DFT results

| compound | space group | case | functional | remark | computed bandgap energy [eV] | experimental value |
|---|---|---|---|---|---|---|
| HfGeZrTiO8 | Pm, No. 6 | - | GW (G0W0 from PBE) | - | 3.56 | - |
| GaSbSeTe2 | Imm2 | - | PBE | - | 0.00 | - |
| Cd2HgS2Se | P3m1, No. 156 | (11-20)-oriented surface, slab thickness = 8.4 Å | PBE+D3 | - | 1.26 | - |
| 9R-ZnS | R3m | (11-20) surface, 3.8 Å film | r2SCAN | - | 3.50 | bulk ZnS (phase not stated): band gap = 3.7 eV (298 K) |
| TiZr2HfO8 | P-42m, No. 111 | - | GLLB-SC | - | 5.68 | - |
| InYSSe2 | R3m, No. 160 | free-standing 2D crystal, number of layers: 1 | LDA | - | 1.45 | - |
| monoclinic CrKF3 | - | - | HSE06 | - | 3.43 | - |
| AlGa2N3 | Cm, No. 8 | - | B3LYP | - | 4.12 | AlGa2N3 (alloy, P63mc): band gap = 4.09 eV (film, photoluminescence peak) |
| Al4GaP3As2 | Cm | - | HSE06+D3(BJ) | - | 1.97 | - |
| TaAs | I41md | - | HSE06 | doubtful: the step to a band edge, which was taken from another method's bands, may not hold here | 0.00 | - |
| Ga3In3Se4Te2 | Cm, No. 8 | free-standing 2D crystal, 2 monolayers | HSE06@PBE | - | 1.66 | - |
| wurtzite ZnTe | P6_3mc, No. 186 | (11-20)-oriented surface, slab thickness = 8.7 Å | HSE06@PBE | - | 2.79 | ZnTe (P63mc): optical gap = 3.13 eV (nanostructure, 1.5 nm, (11-20) face, UV-Vis absorption) |
| CdMgSSe | R3m, No. 160 | (11-20)-oriented surface, slab thickness = 4.2 Å | WC | - | 2.87 | - |
| Zr2HfCN2 | Immm, No. 71 | (001)-oriented surface, slab thickness = 19.6 Å | vdW-DF-cx | - | 0.00 | - |
| zinc-blende GaP | F-43m, No. 216 | - | PBE0@PBE | - | 2.90 | band gap = 2.25 eV (p-type) |
| SnHfSi2O8 | I-4m2, No. 119 | - | HSE06@PBE | - | 4.76 | - |